Calculated properties

PET-MAD-S 1.6 (machine-learned potential) predicts that ordered SnSi2.5Ge2.5C (#160) (uniaxial strain ∥ [0001]: +1%) has a volume of 19.9 Å³ per atom.
GGA-PBE gives GeSi2O6 (#5) (+3.6% isotropic strain within the (010) plane) a volume of 14.5 Å³ per atom.
GGA-PBE gives SnSi2O6 (C222) a calculated direct band gap of 3.210 eV.
PET-MAD-S 1.6 (machine-learned potential) gives Mg5ZnSe6 (#146) a volume of 25.8 Å³ per atom.
GGA-PBEsol gives V6BiSb (#187) (+3% isotropic strain within the (11-20) plane) an electronic DOS in a window of about ±0.2 eV centered on the Fermi energy of 0.827 states/eV per atom.
GGA-PBE predicts that ordered BaZr0.5Ti0.5O3 (#123) (uniaxial strain ∥ [001]: +2%) has an elastic strain energy of 3.826 meV per atom and a uniaxial tensile stress (negative in compression) of 4.320 GPa.
r²SCAN gives TiTaWN3 (#6) (P = 1.5 GPa) a longest Ti bond length in the first coordination shell of 2.208 Å and a change in cell volume of -0.431 %.
r²SCAN predicts that ordered In0.25Ga0.25Al0.5N (#115) has an elastic stiffness coefficient c33 of 259.1 GPa, an elastic stiffness coefficient c44 of 136.7 GPa, a Voigt-Reuss-Hill Poisson ratio ν_VRH of 0.275, an estimated Vickers hardness (empirical correlation) of 15.02 GPa, a speed of sound (longitudinal, polycrystalline) of 7.875 km s⁻¹ and a transverse sound velocity vt of the polycrystalline aggregate of 4.387 km s⁻¹.
GGA-PBEsol predicts that CaO2 (#139) (same cell size and shape as SrO2) (remark: doubtful) has a hole effective mass (harmonic mean over directions) of 1.959 m_0.
Experimentally, unstrained FeSe (P4/nmm) has a volume of 19.66 Å³/atom (295 K, diffraction). rev-vdW-DF2 predicts that FeSe (#67) (+1.2% isotropic strain within the (001) plane) has a volume of 18.6 Å³ per atom.
GGA-PBEsol predicts that Cr2MnSb3 (#164) (+1% biaxial strain in (0001), no Poisson relaxation) has an electronic DOS in a window of about ±0.4 eV centered on the Fermi energy of 0.625 states/eV per atom, a near-EF spin polarization of 10.44 %, a largest local spin magnetic moment μ_spin of 2.849 μ_B, an elastic strain energy of 2.340 meV per atom and a mean biaxial stress (tension positive) of 1.994 GPa.
SevenNet-l3i5 (machine-learned potential) predicts that Mn6FeNi (Pm-3) has a speed of sound (longitudinal, polycrystalline) of 6.340 km s⁻¹, a transverse sound velocity vt of the polycrystalline aggregate of 3.222 km s⁻¹ and a Debye characteristic temperature from elastic data of 479.1 K.
GGA-PBEsol gives ordered In0.5Ga0.25Al0.25Sb (#25) a cell parameter a of 4.476 Å, a unit-cell edge length b of 8.954 Å, a cell length c of 6.321 Å, a calculated density of 5.332 g/cm³, a mean NN distance of 2.707 Å and a minimum distance from In to its nearest neighbors of 2.800 Å.
GGA-PBE predicts that Sr3CdPtO6 (#167) (same cell size and shape as Sr3MgPtO6) has a calculated direct band gap of 2.405 eV.
PET-OMat-S (machine-learned potential) predicts that PbSiC2 (#156) (P3m1-ordered, unlike-pair fraction 25%) has a volume of 14.4 Å³ per atom.
LDA gives ilmenite TiFeO3 (#148) (-2.4% isotropic strain within the (0001) plane) a magnetic moment of 0.80 Bohr magnetons per atom.